rev-vdW-DF2 run on TaNO in C2/m finished: mean electron mass = 1.11 electron masses
vdW-DF-cx run on Zr₁₀AlIn₆Sn in P-31m, on the lattice of Zr10AlPb6Sn finished: density of states within about 0.4 eV of the Fermi level = 1.004 states/eV per atom
PET-OMat-S (machine-learned potential) run on RuPdNiSi₆ in Imm2 (remark: without LO-TO splitting) finished: top optical phonon = 371 cm⁻¹
HSE06 run on Ge2PBr, sheet finished: calculated smallest direct gap = 1.844 eV
r2SCAN run on Ti₃VO₈ in Cm (remark: doubtful) finished: mean electron mass = 5.17 electron masses
PET-OMat-S (machine-learned potential) run on rock-salt SnTe in Fm-3m, +2% biaxial strain in the (001) plane finished: energy relative to the unstrained cell = 8.411 meV/atom, mean in-plane stress, positive in tension = 1.902 GPa
PET-OMAD-S (machine-learned potential) run on GaAl₂Sb₃ in P3m1, -2.4% uniaxial strain along [0001] finished: lowest optical phonon at the zone centre (negative if imaginary) = 40.70 cm⁻¹
PBE run on ordered WSi₀.₅Ge₀.₅ in Pmmm finished: volume = 15.3 Å³ per atom
GFN1-xTB (tight binding) run on α-trisilicon tetranitride, -1% biaxial strain in the (0001) plane finished: energy relative to the unstrained cell = 2.527 meV/atom, mean in-plane stress, positive in tension = -3.535 GPa
PBE+D3(BJ) run on AuSbAsBr in R3m finished: lattice constant a = 3.870 Å, lattice constant c = 27.06 Å, density = 6.721 g/cm³, mean distance to the nearest neighbour = 2.548 Å
r2SCAN run on HfZrCN in P4/mmm (remark: without LO-TO splitting) finished: top optical phonon = 542 cm⁻¹
PBEsol run on ordered CrW₀.₅Mo₀.₅N₂ in P3m1, -2.4% biaxial strain in the (0001) plane (remark: doubtful) finished: density of states within about 0.4 eV of the Fermi level = 0.552 states/eV per atom, energy relative to the unstrained cell = 25.52 meV/atom, mean in-plane stress, positive in tension = -19.64 GPa
PET-OMAD-S (machine-learned potential) run on In2GaN3 in Cm finished: volume = 14.1 Å³ per atom
MACE-MPA-0 (machine-learned potential) run on ordered InP₀.₂As₀.₈ in I-4m2 (remark: without LO-TO splitting) finished: top optical phonon = 296 cm⁻¹
PET-OMat-S (machine-learned potential) run on gallium mononitride (GaN) in Fm-3m, on the lattice of AlN finished: longitudinal speed of sound in a polycrystal = 8.660 km/s, transverse speed of sound in a polycrystal = 4.868 km/s, elastic Debye temperature = 792.8 K [lab value: unstrained GaN (P63mc): longitudinal speed of sound 7.799 km/s (single crystal, average of measured single-crystal elastic constants), transverse speed of sound 4.444 km/s (single crystal, average of measured single-crystal elastic constants); unstrained GaN (wurtzite, P63mc): Debye temperature 600 K]
MACE-MPA-0 (machine-learned potential) run on Cd₅HgS₃Se₃ in P3m1 finished: energy of formation = -0.56 eV per atom
PBE run on PtNi3GeSi3 in Pm, -0.8% biaxial strain in the (001) plane finished: volume = 13.4 Å³ per atom
LDA run on ordered Cd₀.₅Zn₀.₅S₀.₅Se₀.₅ in P3m1, at 6 GPa finished: calculated smallest direct gap = 0.613 eV [lab value: Cd0.5Zn0.5S0.5Se0.5 (wurtzite, P63mc): band gap 2.45 eV (film, 300 K, optical transmission)]
PBEsol run on NbMoCo₆ in P-6m2 (remark: doubtful) finished: spin polarisation near the Fermi level = 10.57 %
MACE-MPA-0 (machine-learned potential) run on lanthanum sesquioxide (La₂O₃) in Pnma finished: volume = 16.0 Å³ per atom [lab value: La2O3 (Ia-3): volume 18.62 Å³/atom (diffraction)]
LDA run on Al2PAs in P3m1, +2% biaxial strain in the (0001) plane, other dimensions held finished: static permittivity = 11.3
HSE03 run on ε-indium(II) selenide, -1.5% biaxial strain in the (0001) plane finished: calculated band gap = 1.19 eV [lab value: unstrained InSe (P-6m2): band gap 1.31 eV (4 K, near-band-edge photoluminescence peak)]
PBE run on CaAgP in P-62m, +1.5% uniaxial strain along [0001] finished: lattice constant a = 7.040 Å, lattice constant c = 4.265 Å, density = 4.870 g/cm³, mean distance to the nearest neighbour = 2.763 Å, shortest distance from P to its first shell of neighbours = 2.679 Å, longest distance from P to its first shell of neighbours = 3.011 Å [lab value: unstrained CaAgP (P-62m): a = 7.045, c = 4.174 Å (powder, Guinier X-ray diffraction)]
PBE run on zinc monoselenide (ZnSe), 2D slab finished: mean distance to the nearest neighbour = 2.530 Å, height between the outermost atoms = 3.106 Å, lattice constant a = 3.672 Å, mean distance from the Zn site to its 5 nearest neighbours = 2.633 Å
SevenNet-l3i5 (machine-learned potential) run on Ir₂RhCoAl₄ in P4/mmm finished: lowest optical phonon at the zone centre (negative if imaginary) = 90.53 cm⁻¹
PBEsol run on Al3PAs2 in I-4m2, +2.25% uniaxial strain along [100] finished: energy relative to the unstrained cell = 3.661 meV/atom, uniaxial stress, positive in tension = 2.364 GPa
PBE run on ordered LiTa₀.₅Nb₀.₅O₃ in R3 finished: volume = 10.8 Å³ per atom
PBEsol run on ordered SnGe₀.₅Si₁.₅N₄ in Pm, +1.2% biaxial strain in the (001) plane finished: lattice constant a = 8.083 Å, lattice constant b = 3.130 Å, lattice constant c = 7.975 Å, density = 4.737 g/cm³, mean distance to the nearest neighbour = 1.795 Å, shortest distance from Sn to its first shell of neighbours = 1.965 Å
PW91 run on CuSbF₄ in Cmmm, at 6 GPa finished: volume = 14.1 Å³ per atom
LDA run on Pb2HfTiO6 in Fm-3m finished: mean electron mass = 0.75 electron masses
PBE0@PBE run on polar orthorhombic zirconium(IV) oxide finished: calculated band gap = 6.57 eV [lab value: ZrO2 (phase not stated): band gap 5.8 eV]
LAK run on RuNiAl₂ in P4/mmm, -1.6% biaxial strain in the (001) plane finished: density of states within about 0.2 eV of the Fermi level = 0.340 states/eV per atom, mean Fermi velocity = 5.413 10⁵ m/s, energy relative to the unstrained cell = 7.604 meV/atom, mean in-plane stress, positive in tension = -5.848 GPa